Calculated properties

r2SCAN meta-GGA predicts that NaTiS2 (P-3m1) has a ΔH_f of -1.59 eV/atom.

r2SCAN+rVV10 gives MnN₂Se₂ (P3̄m1, no. 164) (-3% biaxial strain in the (0001) plane) a DOS within ~0.2 eV of E_F of 0.190 states/eV per atom, a spin polarization near E_F of 72.89 %, a maximum local spin moment of 3.258 μ_B, an elastic strain energy of 9.610 meV atom⁻¹ and a mean in-plane stress σ_∥ (positive = tensile) of -2.312 GPa.

r2SCAN meta-GGA gives Ca₂ZrSnS₆ (P2₁/c, no. 14) (+1.6% biaxial strain in the (001) plane, other dimensions held) an electron band mass of 0.49 m_0.

r2SCAN meta-GGA gives Ca₂Au₂Cu₃ (C2/m, no. 12) (-2.4% uniaxial strain along [001]) an atomic volume of 18.7 Å3/atom.

PET-OMat-S (machine-learned potential) gives HfRhP (Pnma, no. 62) an atomic volume of 15.1 Å3/atom.

rMS-RPBEl gives InB₂NSb₂ (P3m1, no. 156) a calculated band gap of 0.00 eV.

DFT (PBEsol) gives W₂NiAl₃ (R3̄m, no. 166) a DOS within ~0.2 eV of E_F of 0.429 states/eV per atom.

r2SCAN+rVV10 predicts that SnTaSe₄ (C2/m, no. 12) has a DOS within ~0.2 eV of E_F of 0.386 states/eV per atom.

PBEsol+SOC predicts that SrCo₃ (R3̄m, no. 166) has a DOS within ~0.2 eV of E_F of 1.021 states/eV per atom, a maximum local spin moment of 1.496 μ_B and a magnitude of the largest atomic orbital magnetic moment of 0.059 μ_B.

r2SCAN+rVV10 predicts that Mn₂IrRh₂PtAl₂ (I4̄, no. 82) has a DOS within ~0.4 eV of E_F of 0.229 states/eV per atom, a spin polarization near E_F of 55.61 %, a maximum local spin moment of 3.897 μ_B and an energy difference ΔE with respect to the P4̄m2 arrangement having 100% dissimilar-atom pairs of 12.94 meV atom⁻¹.

PET-OMat-S (machine-learned potential) predicts that Zr₄RuAlC₂ (P6̄m2, no. 187) has a ΔH_f of -0.59 eV/atom.

r2SCAN meta-GGA predicts that NbCo₂Sb (Fm3̄m, no. 225) has a DOS within ~0.2 eV of E_F of 0.603 states/eV per atom, a mean Fermi velocity ⟨v_F⟩ of 2.320 10⁵ m/s, a spin polarization near E_F of 31.97 % and a maximum local spin moment of 1.522 μ_B.

DFT (PBEsol) gives TaAl2O4 (Imma) (on the lattice of TaGa2O4) a DOS within ~0.4 eV of E_F of 0.518 states/eV per atom.

MACE-MPA-0+D3(BJ) (machine-learned potential) predicts that YLuMg2P2O2 (P2/m) has a ΔH_f of -2.13 eV/atom.

r2SCAN meta-GGA gives Ag₃Sn (P6₃/mmc, no. 194) (+0.8% biaxial strain in the (10-10) plane) an atomic volume of 19.0 Å3/atom. As measured, unstrained Ag3Sn (Pmmn) has a volume of 18.49 Å³/atom (diffraction).

DFT (PBEsol) gives ThCr2Si2-type SmCo₂P₂ (-1.6% uniaxial strain along [001]) an atomic volume of 13.8 Å3/atom.

MACE-MPA-0 (machine-learned potential) predicts that Sr2AlGaSn2H2 (P3m1) has a ΔH_f of -0.48 eV/atom.

GW (G0W0@r2SCAN) gives RbPbRhF₆ (F4̄3m, no. 216) (on the lattice of RbBaRhF6) a calculated smallest direct gap of 3.970 eV.

DFT (PBEsol) gives Ti2MnIr2PdGa2 (P-4m2) a calculated band gap of 0.00 eV.

PET-OMAD-S (machine-learned potential) predicts that PbZn₃Se₄ (R3m, no. 160) has a ΔH_f of -0.54 eV/atom.

DFT (PBEsol) predicts that Co₄Pd₃Pt₂ (C2/m, no. 12) has an atomic volume of 13.1 Å3/atom.

PBE0-1/3 gives K₉NTe₃ (Pm3̄m, no. 221) an atomic volume of 36.8 Å3/atom.

DFT (PBEsol) gives NbTa2Ge2Si4 (Fmm2) a DOS within ~0.2 eV of E_F of 0.296 states/eV per atom, a Voigt–Reuss–Hill shear modulus of 138.1 GPa, a Young's modulus (Voigt–Reuss–Hill average) of 329.6 GPa, a Hill-averaged Poisson ratio of 0.194, a longitudinal wave velocity of the polycrystalline aggregate of 6.423 km s⁻¹ and a shear sound speed (polycrystalline) of 3.959 km s⁻¹.

SevenNet-0 (machine-learned potential) predicts that LaPtPO (P4/nmm, no. 129) (remark: doubtful: it relaxed to a cell whose proportions differ from the given one's by over 8%) has an atomic volume of 18.4 Å3/atom.

TM gives ZrFe₅B₂ (Immm, no. 71) (no spin) a DOS within ~0.2 eV of E_F of 1.578 states/eV per atom.

r2SCAN meta-GGA predicts that Pb₃O₄ (Pbam, no. 55) (+1% biaxial strain in the (001) plane) has an atomic volume of 17.3 Å3/atom. In the lab, unstrained Pb3O4 (P42/mbc) shows a volume of 18.20 Å³/atom (293 K, diffraction).

r2SCAN+rVV10 predicts that Mo₂AuSe₄ (Fd3̄m, no. 227) (on the lattice of Cr2AuSe4) has a DOS within ~0.4 eV of E_F of 0.430 states/eV per atom, a spin polarization near E_F of 67.79 % and a maximum local spin moment of 2.067 μ_B.

PET-OMat-S (machine-learned potential) gives Ti₃NbCu₂ (P4/mmm, no. 123) a Voigt–Reuss–Hill shear modulus of 22.92 GPa, a Young's modulus (Voigt–Reuss–Hill average) of 64.71 GPa, a C11 of 137.9 GPa, a C12 of 133.4 GPa, a C13 of 102.6 GPa and a C33 of 147.3 GPa.

HSE06+D3 predicts that C₆H₃I₃ (C2/c, no. 15) has an atomic volume of 20.2 Å3/atom.

PET-OMat-S (machine-learned potential) gives Mg2La2Pt3 (R-3m) a C11 of 85.98 GPa, a C12 of 88.47 GPa, a C13 of 53.35 GPa, a C33 of 104.3 GPa and a C44 of 16.42 GPa.

DFT (PBEsol) gives Ta2MoSi2C5 (P3m1) (P3m1 order with 36% unlike pairs) a DOS within ~0.4 eV of E_F of 0.410 states/eV per atom and an energy difference ΔE with respect to the P3m1 arrangement having 43% dissimilar-atom pairs of -31.45 meV atom⁻¹.

HSE06+D3(BJ) gives C₂H₂N₆O₄ (P2₁/c, no. 14) (at 4.5 GPa) a calculated smallest direct gap of 4.686 eV.